Within BEEF-vdW, tetragonal SrMgPtGe₂ (space group I4̄m2) (biaxial ε_∥ = +2.25%, (001) plane) is found to have a density of electronic states g(E) within roughly 0.2 eV on either side of the Fermi level of 0.379 states/eV per atom, an E_strained − E_unstrained of 6.572 meV atom⁻¹ and an average in-plane stress (tensile positive) of 2.155 GPa.

Within HSE06 hybrid DFT, tetragonal RuPtCoNi₅ (space group P4/mmm) is found to have an E_f of -0.1 eV per atom.

monoclinic AgTeO₃ (space group P2₁/m) was studied in MACE-MPA-0 (machine-learned potential) (remark: without LO-TO splitting), where its highest-frequency Γ mode without LO–TO splitting equals 716 cm^-1.

hexagonal magnesium silicide (Mg₂Si) (space group P6̄2m) was studied in optB88-vdW, where its density of electronic states g(E) within roughly 0.2 eV on either side of the Fermi level equals 0.231 states/eV per atom.

Within DFT-LDA, orthorhombic Ga₃P₂As (space group Pmm2) is found to have a calculated direct band gap of 1.259 eV.

monoclinic GeSi₃ (space group C2/m) was studied in GGA-PBEsol, where its E_f equals 0.0 eV per atom.

tetragonal bismuth oxyselenide (Bi₂O₂Se) (space group I4/mmm) (biaxial ε_∥ = +3%, (100) plane) was studied in HISS, where its lowest zone-centre optic mode frequency (negative when imaginary) equals -64.02 cm^-1.

trigonal CsTiO₆I (space group P312) (biaxial ε_∥ = -3%, (0001) plane) was studied in r2SCAN+D3(BJ), where its lowest zone-centre optic mode frequency (negative when imaginary) equals 56.93 cm^-1, its average electronic part of the relative permittivity equals 3.303, its directionally averaged long-wavelength refractive index equals 1.817 and its Δn (n_e − n_o) equals -0.303.

orthorhombic BaSrCaAs₂ (space group Cmc2₁) was studied in PET-OMAD-S+D3(BJ) (machine-learned potential) (remark: doubtful: it relaxed to a cell whose proportions differ from the given one's by over 8%), where its E_f equals -1.2 eV per atom.

Within r2SCAN meta-GGA, CuPt-ordered GaAlAs₂ (at p = 2 GPa) is found to have a change in cell volume of -2.517 %.

tetragonal Sc₃ZrCu₂ (space group P4/mmm) was studied in r2SCAN meta-GGA, where its E_f equals -0.2 eV per atom.

Within r2SCAN meta-GGA, orthorhombic InGa₆As₅Sb₂ (space group Imm2) (remark: without LO-TO splitting) is found to have a highest-frequency Γ mode without LO–TO splitting of 266 cm^-1.

orthorhombic strontium stannate (SrSnO₃) (space group Cmcm) (under uniaxial strain of +1.6% in the [100] direction) was studied in r2SCAN meta-GGA, where its lowest zone-centre optic mode frequency (negative when imaginary) equals 91.74 cm^-1, its average electronic part of the relative permittivity equals 3.978 and its directionally averaged long-wavelength refractive index equals 1.994.

Within rev-vdW-DF2, rhombohedral In₅N₄P (space group R3m) (under uniaxial strain of -1.5% in the [0001] direction) is found to have a calculated electronic band gap of 0.0 eV.

Within r2SCAN meta-GGA, beta-gallium(III) selenide (ε_biax = +4.5% in the (010) plane, all other strains zero) (remark: without LO-TO splitting) is found to have a highest-frequency Γ mode without LO–TO splitting of 271 cm^-1.

tetragonal ScAl₄N₅ (space group I4̄m2) was studied in r2SCAN meta-GGA, where its calculated electronic band gap equals 3.0 eV. Experiment gives Sc0.20Al0.80N (wurtzite, P63mc) a band gap of 5.4 eV (film, optical absorption).

monoclinic zirconium triselenide (ZrSe₃) (space group P2₁/m) (biaxial ε_∥ = -1.5%, (001) plane) was studied in HSE03+SOC, where its calculated electronic band gap equals 0.6 eV. In the lab, unstrained ZrSe3 (ZrSe3 type, P21/m) shows an optical gap of 1.2 eV (optical absorption).

Within r2SCAN meta-GGA, Ra2LaSbO6 (space group R-3) (+1.5% uniaxial strain along [11-20], other dimensions held) (remark: doubtful) is found to have a lowest zone-centre optic mode frequency (negative when imaginary) of 28.76 cm^-1, an average electronic part of the relative permittivity of 4.062 and a directionally averaged long-wavelength refractive index of 2.015.

Within r2SCAN meta-GGA, tetragonal SrAgO₂ (space group P4/mmm) (under uniaxial strain of -0.8% in the [001] direction) is found to have a density of electronic states g(E) within roughly 0.2 eV on either side of the Fermi level of 0.154 states/eV per atom, a mean carrier speed at the Fermi energy of 8.353 10⁵ m/s, an E_strained − E_unstrained of 0.405 meV atom⁻¹ and a σ (uniaxial, tension positive) of -1.113 GPa.

orthorhombic Sn₃SiGe₄ (space group Pmm2) (at p = 3 GPa) was studied in HSE06 hybrid DFT, where its cell volume per atom equals 26 Å3/atom.

cubic VZn₃ (space group Pm3̄m) was studied in PET-OMAD-S (machine-learned potential), where its longitudinal wave speed c_L in a polycrystal equals 5.379 km s⁻¹, its shear sound speed (polycrystalline) equals 2.978 km s⁻¹ and its elastic Debye temperature θ_D equals 417.1 K.

Zr2PdNiCu2In2 (space group P-4m2) was studied in revTPSS, where its density of electronic states g(E) within roughly 0.2 eV on either side of the Fermi level equals 0.408 states/eV per atom.

tetragonal Zr₂Cd (space group I4/mmm) was studied in r2SCAN meta-GGA, where its unit-cell parameter a equals 3.094 angstrom, its unit cell dimension c equals 13.95 angstrom, its volumetric mass density equals 7.333 g/cm3 and its nearest-neighbor distance averaged over all atoms equals 3.094 angstrom.

KCdP (space group P63/mmc) was studied in r2SCAN meta-GGA, where its lowest zone-centre optic mode frequency (negative when imaginary) equals 50.11 cm^-1.